Computed values

compound; space group; case; theory; remark; net spin moment [μ_B/atom]; experiment
trigonal NiIr2; P-3m1; -; r2SCAN+rVV10; -; 0.19; -
CaInCrF6; P312; on the lattice of CaInVF6; BLYP; -; 0.33; -
ZrVBr6; P-31m; -; rVV10; -; 0.00; -
tetragonal MnCoGa; I4mm; -; HSE; -; 1.81; -
MnTe; Cmc21; +1.2% biaxial strain in the (100) plane; GGA-PBEsol; -; 0.00; -
tetragonal CaGd2InS; P4/mmm; -; r²SCAN; not the ground state; 2.96; -
Ruddlesden-Popper Sr3Fe2O6; I4/mmm; +3% shear strain between [001] and [110]; r²SCAN; not the ground state; 0.86; -
CuAu-I-type IrMn; -; +2.25% strain along [001], no Poisson relaxation; HSE; -; 0.19; -
tetragonal ScRhNi2; P4/mmm; -; HSE; doubtful: it relaxed to a cell whose proportions differ from the given one's by over 8%; 0.33; -
rhombohedral RbMoF6; R-3; -; GGA-PBEsol; -; 0.12; -
quaternary Heusler MnCoNiSn; -; ε_biax = -0.5% in the (001) plane; AM05; -; 1.18; unstrained MnCoNiSn (F-43m): saturation moment per atom = 1.2 μB (5 K, magnetisation isotherm to 50 kOe)
Fe2O5; C2/m; -; GGA-PBEsol; not the ground state; 0.53; -